MoIrGeSi (P4mm, #99) was studied in r²SCAN+SOC, where its formation energy equals -0.08 eV/atom.

Within DFT (PBEsol), SrAlZn2Si2 (P-3m1, #164) (remark: without LO-TO splitting) is found to have a highest zone-center phonon frequency of 270 cm-1.

Sc2BiSbSe4Te2 (Cm, #8) was studied in DFT-LDA (remark: doubtful), where its mean electron effective mass equals 0.78 m_e.

As measured, Pt (Fm-3m) has a volume of 15.09 Å³/atom (diffraction). fcc Pt was studied in MEAM (force field), where its volume equals 15.0 Å³/atom.

Within MS-PBEl, ZrTaAs2 (P-6m2, #187) is found to have a density of states within about 0.2 eV of the Fermi level of 0.501 states/eV per atom.

IO2F (Cc, #9) was studied in RS-DDH, where its calculated band gap equals 4.32 eV.

Within DFT-LDA, Zr2HfNbSe8 (C2/m, #12) (+2% biaxial strain in the (100) plane, other dimensions held) is found to have a density of states within about 0.4 eV of the Fermi level of 0.387 states/eV per atom.

Within PET-OMat-S (machine-learned potential), NbZnPt2 (P4/mmm, #123) is found to have an elastic constant C44 of 23.32 GPa, a Poisson's ratio (Hill average) of 0.403, a longitudinal speed of sound in a polycrystal of 4.364 km/s, a transverse speed of sound in a polycrystal of 1.761 km/s and an elastic Debye temperature of 236.4 K.

Within HSE06 hybrid DFT, ordered GaAs0.25P0.25Sb0.5 (I-4, #82) (+1.5% uniaxial strain along [100]) (remark: without LO-TO splitting) is found to have a highest zone-center phonon frequency of 342 cm-1.

Within HSE06 hybrid DFT, Ti3NbAl2 (P-3m1, #164) is found to have a volume of 16.4 Å³/atom.

Cu3In (Pm-3m, #221) (on the lattice of Ag3In) was studied in DFT (PBEsol), where its calculated band gap equals 0.00 eV.

ordered Cd0.6Zn0.4Se0.4Te0.6 (R3m, #160) was studied in r2SCAN meta-GGA, where its formation energy equals -0.64 eV/atom.

Within DFT (PBEsol), Tl2ZrF6 (P-3m1, #164) is found to have a volume of 17.3 Å³/atom.

ordered Cd0.2Hg0.6Zn0.2Se (Imm2, #44) (at 4 GPa) was studied in r2SCAN meta-GGA (remark: without LO-TO splitting), where its highest zone-center phonon frequency equals 221 cm-1.

Ti4WRu3 (P4/mmm, #123) (on the lattice of Ti4WCo3) was studied in DFT (PBEsol), where its calculated band gap equals 0.00 eV.

SrPdPt2O6 (Cmmm, #65) (+4.5% biaxial strain in the (100) plane) was studied in HSE06 hybrid DFT, where its volume equals 12.8 Å³/atom.

ordered LaRuSi0.25Ge0.75 (I4mm, #107) was studied in PET-OMAD-S (machine-learned potential), where its transverse speed of sound in a polycrystal equals 1.974 km/s and its elastic Debye temperature equals 237.5 K.

HfZr2SiO8 (P-42m, #111) was studied in MACE-MPA-0 (machine-learned potential), where its formation energy equals -3.39 eV/atom.

CsLiTe (P-6m2) was studied in MACE-MPA-0 (machine-learned potential), where its bulk modulus equals 17 GPa.

Within MEAM (force field), PtNi4 (I4/m, #87) (-1.5% uniaxial strain along [110]) is found to have a volume of 11.7 Å³/atom.

Within HSE06 hybrid DFT, AlNbO4 (Cmmm, #65) (+2% biaxial strain in the (100) plane) is found to have a longest distance from Al to its first shell of neighbours of 2.010 Å and a strain normal to the (100) plane of -0.384 %.

Hf2TiTe6 (R-3, #148) was studied in mBEEF, where its density of states within about 0.2 eV of the Fermi level equals 0.332 states/eV per atom.

ordered Y3Sn0.5Si0.5C (Fm-3m, #225) was studied in HSE06 hybrid DFT, where its calculated band gap equals 0.00 eV.

Within LDA (VWN), K6Hg3O (C2/m, #12) is found to have a density of states within about 0.2 eV of the Fermi level of 0.528 states/eV per atom.